Calculated properties

Cl2F2K2Pb (I4/mmm) was studied in AM05, where its computed bandgap equals 3.4 eV.

Within HSE, La2MgO6Zr (R-3) is found to have a computed bandgap of 6.1 eV.

NiAs-type titanium monosulfide was studied in HSE03, where its computed bandgap equals 0.0 eV.

beta-aluminum titanate (Cmcm) (uniaxially strained by -2% along [001]) was studied in HISS, where its computed bandgap equals 5.5 eV.

Within HSE, GaMoNbSc (P4mm) is found to have a computed bandgap of 0.0 eV.

Within HISS, AlAs4In4Sb (R3m) ([1-100]–[11-20] shear strain: +1.5%) is found to have a computed bandgap of 0.9 eV.

Within SOGGA, ordered In0.25Ga0.75N (Pmm2) (at 4 GPa) is found to have a computed bandgap of 0.9 eV. When In0.25Ga0.75N (alloy, wurtzite, P63mc) is measured, the band gap is 2.71 eV (film, spectroscopic ellipsometry).

ordered Sn0.5Ge0.5S2 (I-4) (+1.5% biaxial strain parallel to (100)) was studied in HSE, where its computed bandgap equals 3.3 eV.

MoTi4 (R-3m) was studied in SCAN+rVV10, where its computed bandgap equals 0.0 eV.

Within r2SCANh, ordered Hg0.25Zn0.75S (Cm) (at 1 GPa) is found to have a computed bandgap of 2.3 eV.

Within HLE17, B3 aluminum antimonide (-3.6% biaxial strain parallel to (001)) is found to have a computed bandgap of 1.7 eV. In the lab, unstrained AlSb (sphalerite, F-43m) shows a band gap of 1.6 eV (298 K).

AlCs2Te4V (C2) was studied in DFT-LDA (remark: doubtful: the gap is so narrow that the bands may be crossed or inverted), where its computed bandgap equals 0.1 eV.

Within GGA-PBEsol, SrAg2PbCl6 (R-3) (at 4.5 GPa) is found to have a computed bandgap of 3.0 eV.

Within HSE, Hf3Nb5Ru4 (I4/mmm) (uniaxially strained by +1% along [001]) is found to have a computed bandgap of 0.0 eV.

Within HSE, Co8AgPd (C2/m) (remark: doubtful: the cell isn't fully relaxed) is found to have a computed bandgap of 0.0 eV.

Within HSE, S4SbSc4 (I4/m) is found to have a computed bandgap of 0.0 eV.